Computed values

1. cubic EuTl [Pm-3m]: r2SCAN meta-GGA formation energy from the elements -0.5 eV atom⁻¹
2. monoclinic TlV4O10 [C2/m]: r2SCAN meta-GGA (remark: the magnetic order is undecided) magnetic moment per atom 0.0 Bohr magnetons per atom
3. chlorosodalite (Na4Al3Si3O12Cl): r2SCAN meta-GGA crystal density 2.31 g/cm³, decomposition energy (negative if stable) -20 meV/atom, cohesive energy 5.72 eV atom⁻¹ [experiment: density 2.3 g/cm³ (sodalite, calculated from X-ray cell)]
4. orthorhombic Mo2MnB4 [Immm]: r2SCAN meta-GGA volume 9 Å³/atom
5. hexagonal MgNi2RuB2 [P6_222], treated as non-magnetic: r2SCAN meta-GGA formation energy from the elements -0.3 eV atom⁻¹
6. tetragonal bismuth oxide fluoride [P4/nmm]: r2SCAN meta-GGA volume 13 Å³/atom [experiment: volume 14.66 Å³/atom (diffraction)]
7. cubic Mg2NiH6 [Fm-3m]: r2SCAN meta-GGA formation energy from the elements -0.1 eV atom⁻¹
8. cubic LiMnNiSi [F-43m]: r2SCAN meta-GGA volume 12 Å³/atom
9. Ba2ScPaO6 [Fm-3m], no spin: r²SCAN+U calculated Eg 3.8 eV
10. hexagonal Fe4SiP [P-6]: r2SCAN meta-GGA maximum local moment m_max 2.45 μ_B, saturation magnetization 1.36 T, unsigned degree of spin polarisation at EF 55 %, energy advantage of parallel spin alignment over the best alternative arrangement 32 meV per magnetic atom
11. C15 HfW2 [Fd-3m]: r2SCAN meta-GGA bulk modulus 232 GPa
12. Si(CN2)2 [P-4n2]: DFT (PBE) volume 20 Å³/atom
13. Na2BaSn [Pmmn]: DFT (PBE) magnetic moment per atom 0.0 Bohr magnetons per atom
14. Mn7Rh2 [C2/m]: r2SCAN meta-GGA crystal density 7.68 g/cm³, cohesive energy 3.99 eV atom⁻¹, total DOS at the Fermi energy 0.437 per eV per atom
15. monoclinic Na4Ni2Sn5O14 [C2]: r²SCAN+U maximum local moment m_max 1.70 μ_B, saturation magnetization 0.00 T, energy advantage of parallel spin alignment over the best alternative arrangement -1 meV per magnetic atom
16. Heusler Rh2ZrSn [Fm-3m]: DFT (PBE) crystal density 9.92 g/cm³, decomposition energy (negative if stable) -47 meV/atom, cohesive energy 5.94 eV atom⁻¹, total DOS at the Fermi energy 0.90 per eV per atom